Calculated properties

| compound | symmetry | case | theory | remark | mean atomic volume [Å³ per atom] | experimental value |
|---|---|---|---|---|---|---|
| LiNbO2S | Cc | - | SevenNet-0 (machine-learned potential) | - | 14 | - |
| K2Mn4Zn2O7 | P4_2/mnm | - | PBE+U | - | 15 | - |
| GaAlSe3 | Imma | - | GGA-PBEsol | - | 21 | - |
| Nb2Ru4CuAl3 | Amm2 | - | DFT-LDA | - | 14 | - |
| MoSb | P-6m2 | - | GGA-PBE | - | 20 | - |
| lithium iron nitride (Li3FeN2) | Ibam | -0.5% strain applied along the [010] axis | GGA-PBEsol | - | 9 | - |
| L12 Ni3Fe | Pm-3m | +2% biaxial strain in the (001) plane | EAM (force field) | - | 11 | unstrained Ni3Fe (Pm-3m): volume = 11.14 Å³/atom (diffraction) |
| Heusler TiCo2Sn | Fm-3m | -1% uniaxial strain along [110] | PET-OMat-S (machine-learned potential) | - | 14 | unstrained TiCo2Sn (Fm-3m): volume = 14.02 Å³/atom (diffraction) |
| Mo4S5Se3 | Pm | -1.6% biaxial strain in the (001) plane | GFN1-xTB (tight binding) | doubtful: it relaxed to a cell whose proportions differ from the given one's by over 8% | 18 | - |
| B2 TiRu | Pm-3m | -2.4% strain applied along the [110] axis | PET-OMat-S (machine-learned potential) | - | 14 | unstrained TiRu (Pm-3m): volume = 14.47 Å³/atom (diffraction) |
| Ba2InNbO6 | Fm-3m | - | GGA-PBEsol | - | 14 | - |
| ScB2N3 | Cmcm | - | rev-vdW-DF2 | - | 10 | - |